Computed values

DFT-HSE06 gives SrLi₂SiSSe₃ (Cm) a formation energy of -1.38 eV/atom. PBEsol+D3 gives Al₂Ga₃BP₆ (Pmm2) a calculated smallest direct gap of 0.790 eV. DFT-r2SCAN predicts that antifluorite K₂Te (under uniaxial strain of +1.5% in the [001] direction) has a lowest optical phonon at the zone centre (negative if imaginary) of 105.2 cm⁻¹. DFT-HSE06 gives Tl₂CdSnTe₄ (I4̄2m) a volume of 43.0 Å³/atom. DFT-r2SCAN gives AgZn2GaS4 (I-42m) a lattice constant a of 5.553 Å, a lattice constant c of 10.64 Å, a density of 4.420 g/cm³, a mean distance to the nearest neighbour of 2.328 Å and a mean distance from Zn to its 4 nearest neighbours of 2.348 Å. DFT-HSE06 gives Mo₃B₄ (Immm) a volume of 9.5 Å³/atom. DFT-r2SCAN predicts that Zn₄SnSiO₈ (F4̄3m) has a density of 5.986 g/cm³, a mean distance to the nearest neighbour of 1.876 Å, a lattice constant a of 8.411 Å and a mean distance from the Zn site to its 6 nearest neighbours of 2.112 Å. DFT-HSE06 predicts that Lu3InGaN5 (Imm2) has a density of 10.36 g/cm³, a mean distance to the nearest neighbour of 2.265 Å, a lattice constant a of 3.278 Å, a lattice constant b of 4.719 Å, a lattice constant c of 16.16 Å and a mean distance from Lu to its 6 nearest neighbours of 2.347 Å. HSE06+BSE gives scheelite-type CaWO₄ a binding energy of the lowest direct exciton of 1.441 eV, an energy of the lowest bright exciton of 4.562 eV and a refractive index at 589 nm with excitons of 2.035. As measured, it has a refractive index of 1.9 (scheelite, at 589 nm). DFT-HSE06 predicts that tetragonal BaO₂ (I4/mmm) has a calculated band gap of 3.80 eV. DFT-HSE06 predicts that SnPSe (Immm) has a calculated band gap of 0.62 eV. DFT (LDA) predicts that wurtzite ZnO (P63mc) has a volume of 11.2 Å³/atom. Experiment gives ZnO (P63mc) a volume of 11.80 Å³/atom (diffraction).